Calculated properties

* HgB$_{2}$S$_{4}$ (P$\bar{1}$, #2): r²SCAN+rVV10 formation energy per atom -0.37 eV/atom
* K$_{7}$Si$_{3}$C$_{32}$F$_{21}$ (P1, #1): r²SCAN+rVV10 formation energy per atom -1.56 eV/atom
* ScCrV2O6 (P1): r²SCAN+U maximum local magnetic moment 2.41 μB, magnetization 0.00 T, energy gain of the FM state over the most stable alternative spin configuration -15 meV per magnetic atom
* Pt$_{4}$Zr (P4/m, #83): GGA-PBE calculated bandgap energy 0.00 eV
* BiRhTi (F$\bar{4}$3m, #216): r²SCAN net spin moment 0.00 μ_B/atom
* CoB$_{9}$N$_{9}$ (R3m, #160): r²SCAN average volume per atom 6.3 Å^3/atom
* BrF$_{2}$ (C2, #5): HSE calculated smallest valence-to-conduction band separation at the same k-point 3.68 eV
* CaTiGeO5 (C2/c): r²SCAN calculated bandgap energy 3.27 eV
* tetragonal LiBO$_{2}$: DD-RSH-CAM calculated bandgap energy 11.68 eV [experiment: LiBO2 (P21/c): optical gap 7.56 eV (vacuum-UV transmission cutoff)]
* BiSnMn$_{2}$ (P$\bar{6}$m2, #187): r²SCAN density 8.06 g/cm³, cohesive energy 3.01 eV/atom, Fermi-level density of states 0.347 per eV per atom
* OsWGe (F$\bar{4}$3m, #216): r²SCAN average volume per atom 17.2 Å^3/atom
* Pb2MgF6 (P-3m1): r²SCAN+rVV10 formation energy per atom -2.98 eV/atom